formula, symmetry, system, functional, remark, result, measured
Ca2MgP2, Pnma, -, r2SCAN meta-GGA, -, volume 23.7 Å³ per atom, -
SrNiH3, "Pm-3m, #221", -, derived from r2SCAN and from the RPA on formation and cohesion (on PBE's orbitals), -, correction by the RPA to the formation energy 0.09 eV per atom, -
KMn2F6, Fm-3m, -, r2SCAN meta-GGA, -, theoretical band gap 0.00 eV, -
L12 ScPd3, Pm-3m, -, DFT (PBE), -, formation energy -0.85 eV per atom, -
FeGeN2, "Pna21, #33", -, r2SCAN meta-GGA, -, largest atomic moment 3.09 μB; magnetisation 0.00 T; lead of parallel spins over the best other order -123.8 meV per magnetic atom, -
Ba3Al2Si3, "P-62m, #189", -, r2SCAN meta-GGA, -, volume 30.6 Å³ per atom, -
ordered K0.5Na0.5F, "I41/amd, #141", -, r2SCAN meta-GGA, -, volume 15.7 Å³ per atom, -
zinc(II) fluoride, "P3121, #152", -, DFT (PBE), -, volume 19.2 Å³ per atom, "ZnF2 (P42/mnm): volume = 11.56 Å³/atom (293 K, diffraction)"
TiCrCo2, "Fm-3m, #225", -, DFT (PBE), -, formation energy -0.15 eV per atom, -
CsLiSe2, I4/mcm, -, r2SCAN meta-GGA, -, density 3.74 g/cm³; energy above competing phases 92 meV/atom; cohesive energy 2.90 eV/atom, -
Gd3Ni3IrGa2, "C2/m, #12", -, r2SCAN meta-GGA, -, formation energy -0.56 eV per atom, -
LiNiF3, P1, transition: Curie, PBE force theorem, -, Curie-Weiss temperature by the force theorem -131 K, -
CaMnO2, "I41/amd, #141", -, r2SCAN+U, -, formation energy -2.61 eV per atom, -
NiPtAl, "P-3m1, #164", -, DFT (PBE), -, density 11.52 g/cm³; energy above competing phases 47 meV/atom; cohesive energy 5.25 eV/atom; states at Fermi level 0.47 per eV per atom, -
ErNbO4, C2/c, -, r2SCAN meta-GGA, 4f moments left out, magnetic moment 0.00 μB per atom, -
mixed-valence perovskite CsAuI3, -, -, HSE06 hybrid DFT, -, theoretical least direct gap 1.08 eV, "band gap = 1.31 eV (mixed-valence double perovskite, direct)"
BaNiH3, "P63/mmc, #194", -, r2SCAN meta-GGA, -, magnetic moment 0.00 μB per atom, -
KReN2, R-3m, -, r2SCAN+rVV10, -, formation energy -0.37 eV per atom, -
KB(OH)4, "I4cm, #108", -, r2SCAN+rVV10, -, formation energy -1.66 eV per atom, -
zirconium silicon telluride, "P4/nmm, #129", -, DFT (PBE), -, formation energy -0.81 eV per atom, -
Li3CoFeO5, C2, -, r2SCAN+U, the magnetic order is undecided, magnetic moment 0.40 μB per atom, -
Th, Fm-3m, -, r2SCAN meta-GGA, -, density 12.04 g/cm³; cohesive energy 5.94 eV/atom; states at Fermi level 1.155 per eV per atom, "density = 11.72 g/cm³ (α, face-centred cubic, 298 K), cohesive energy = 602 kJ/mol (sublimation enthalpy to atoms)"
Fe3Rh, "Pm-3n, #223", -, DFT (PBE), -, volume 12.8 Å³ per atom, -
antimony(V) fluoride, "Cmc21, #36", -, r2SCAN+U, -, formation energy -2.40 eV per atom, -
As2Te10Cl4, P1, -, r2SCAN+D4, -, density 4.60 g/cm³; energy above competing phases 47 meV/atom, -
lithium cobalt dioxide, "P-1, #2", -, r2SCAN meta-GGA, -, volume 8.0 Å³ per atom, "LiCoO2 (R-3m): volume = 8.04 Å³/atom (298 K, diffraction)"
HgPt2I6, "P-1, #2", start: r²SCAN, GW (G₀W₀@r2SCAN), -, theoretical band gap 2.01 eV, -
(CNCl)(CCl4), "P3m1, #156", -, r2SCAN+D4, -, density 1.63 g/cm³, -
Y6Co2Bi, "Immm, #71", -, r2SCAN+rVV10, -, largest atomic moment 1.18 μB; magnetisation 0.04 T; size of the spin polarisation at Fermi level 46 %; lead of parallel spins over the best other order 5 meV per magnetic atom, -
MgAu4Sn5, "P3m1, #156", -, r2SCAN meta-GGA, -, density 9.94 g/cm³; energy above competing phases 23 meV/atom; cohesive energy 3.37 eV/atom; states at Fermi level 0.36 per eV per atom, -
Li2FeO3, "C2, #5", transition: Néel, "r2SCAN+U fit to orders, Monte Carlo", -, Néel temperature by the fit to orders 40 K, -
LiAlSiO4, "I-4, #82", pair: Al Si, "PET-MAD, in a cluster expansion on structures that the potential relaxed and DFT didn't", -, disordering temperature by a learned potential's cluster expansion 3205 K; share of antisites at 1000 K by a learned potential's cluster expansion 0.0 %; ordering energy by a learned potential's cluster expansion 66 meV per atom, -